First-principles data

Formula; Symmetry; Case; Method; Remark; Result; measured
WZ AlAs(10-10); -; 6.9 Å film; PBE; -; E_vac − E_CBM 3.77 eV; AlAs (zincblende, F-43m): electron affinity 3.5 eV (298 K)
AlGaAu; P4mm, no. 99; -; PBEsol; -; "lattice parameter along the a axis 3.049 Å; unit-cell parameter c 5.779 Å; density 9.077 g/cm³; mean nearest-neighbour (NN) spacing 2.548 Å; minimum distance between any two atoms 2.496 Å"; -
RuLaSr2O6; R-3, no. 148; neutral Sr-site vacancy (V_Sr), 30-atom cell, from the pure elements; PBEsol; not the ground state; energy of formation 6.50 eV; -
GeSb2SeTe3; R3m, no. 160; freestanding sheet, 1 layer; HSE06; doubtful: the step to a band edge, which was taken from another method's bands, may not hold here; ionization potential (IP) 5.43 eV; -
ullmannite-type PdSbS; P213; Sn substituting for Sb, 1 in 8; PET-OMAD-S (machine-learned potential); -; ΔE_sub -0.42 eV; -
Cd6Mg2S3Se5; Cm, no. 8; -; r2SCAN; -; m_e* 0.15 m₀; -
ordered W0.75Mo0.25Si2; Pmmm, no. 47; neutral Si-site vacancy (V_Si) (next to 2 Mo, 5 Si and 3 W), 24-atom cell, from the pure elements; PBE; -; energy of formation 2.68 eV; -
Bi2MnTe4; R-3m, no. 166; freestanding sheet, 1 layer; PET-OMat-S+D3(BJ) (machine-learned potential); -; cleaving energy 0.41 J/m^2; -
MoSTe; -; Bi substitutional on Te (Bi_Te) in a sheet, 1 in 12; LDA; doubtful; "total magnetic moment per cell 0.000 Bohr magnetons; maximum spin magnetic moment on a single atom 0.000 Bohr magnetons"; -
ordered Ga0.8Al0.2Bi; Cm, no. 8; -; AM05; -; DOS near E_F (about ±0.4 eV) 0.081 states/eV per atom; -
ZnCd2S2Se; Imm2, no. 44; -; HSE06@PBE; -; computed bandgap energy 2.08 eV; -
MgZnO2; P3m1; (11-20) surface, 9.9 Å film; r2SCAN; -; ionization potential (IP) 5.84 eV; -
HfO2(100); P42/nmc, no. 137; 3.6 Å film; MACE-MPA-0+D3(BJ) (machine-learned potential); -; specific surface energy 1.25 J/m^2; -
L12 Al3Y; Pm-3m, no. 221; Pb substitutional on Al (Pb_Al), 1 in 24; PBE; -; ΔE_sub 0.85 eV; -
SnAl2; P6222; -; PET-OMAD-S (machine-learned potential); -; E_f 0.15 eV atom⁻¹; -
layered hexagonal AlN; -; neutral interstitial H (H_i), 48-atom cell, N-rich; PBEsol; -; energy of formation 2.89 eV; -
SnZnMgO4; Imma, no. 74; -; rigid-ion Morse (force field); -; "polycrystalline shear modulus in the Voigt-Reuss-Hill approximation 49.48 GPa; Young's modulus E in the Hill approximation 134.0 GPa; maximum zone-centre vibrational frequency of the computational cell 837.0 1/cm; isotropic Poisson ratio (VRH) 0.354; polycrystalline P-wave velocity 6.219 km/s; shear sound speed (polycrystalline) 2.957 km/s"; -
BaPbTi2O6; I4mm; neutral O vacancy (next to 1 Ti), 30-atom cell, from the pure elements; rev-vdW-DF2; doubtful: it includes the strain energy of another functional's geometry; energy of formation 5.22 eV; -
ordered Zr0.5Hf0.5O2(100); I-4m2, no. 119; 4.0 Å film; HSE06@PBE; -; computed minimum vertical band gap 6.559 eV; -
Zn2BeS3(11-20); P3m1, no. 156; 5.5 Å film; LAK; doubtful: it includes the strain energy of another functional's geometry; specific surface energy 0.56 J/m^2; -
Ti2ZrHfO8; P2, no. 3; -; HSE06; -; "computed largest eigenvalue gap in the neighborhood of the Fermi level 4.247 eV; computed HOMO-LUMO gap 4.247 eV"; -
Al3Ga4Sb7; Cm, no. 8; neutral Sb-site vacancy (V_Sb) (site 4 of 7), 42-atom cell; PBEsol; -; "mean outward relaxation of the nearest neighbours around the defect -0.432 Å; max. displacement of host atoms 0.767 Å"; -
PdLi(11-20); P-6m2, no. 187; 9.6 Å film; r2SCAN; doubtful; DOS near E_F (about ±0.2 eV) 0.350 states/eV per atom; -
PtFe; -; (110) surface slab, about 11 Å thick ({100} on the underlying cubic axes), with Ni for the outermost Fe; PBEsol; -; "DOS near E_F (about ±0.2 eV) 0.783 states/eV per atom; electron spin polarization in an energy window around E_F -27.86 %; maximum spin magnetic moment on a single atom 2.995 Bohr magnetons"; -
SnSSe; Cm, no. 8; freestanding sheet, 2 layers; PBE+D3(BJ); doubtful; E_vac − E_CBM 5.33 eV; -
β-Si3N4(0001); -; 7.3 Å film; HSE06@PBE; -; computed bandgap energy 3.36 eV; bulk Si3N4 (amorphous): band gap 5.0 eV (stoichiometric)
AlBaSi; P-6m2, no. 187; -; rSCAN; -; DOS near E_F (about ±0.4 eV) 0.475 states/eV per atom; -
monoclinic KO3Cl; -; -; SevenNet-l3i5 (machine-learned potential); -; cell volume per atom 18.7 Å3/atom; volume 17.05 Å³/atom (diffraction)
trigonal Y2O2S(11-20); -; 7.5 Å film; LDA; doubtful: it includes the strain energy of another functional's geometry; specific surface energy 1.42 J/m^2; -
TiHfS2Se2; Pm, no. 6; Bi substitutional on Se (Bi_Se) (next to 1 Hf and 2 Ti), 1 in 8; PBE+D3(BJ); -; "lattice parameter along the a axis 5.955 Å; length of lattice vector b 3.522 Å; unit-cell parameter c 6.156 Å; ⟨d_NN⟩ (dopant site, 3-fold coordination) 3.016 Å; per-atom volume change ΔV/V_0 1.222 %"; -
SrPtGe3; I4mm; -; PET-OMat-S (machine-learned potential); -; cell volume per atom 21.1 Å3/atom; -
Al3Ga2In3N8; P3m1, no. 156; Cd substitutional on Ga (Cd_Ga) (site 2 of 2), 1 in 6; r2SCAN; -; "computed largest eigenvalue gap in the neighborhood of the Fermi level 0.909 eV; computed HOMO-LUMO gap 0.000 eV"; -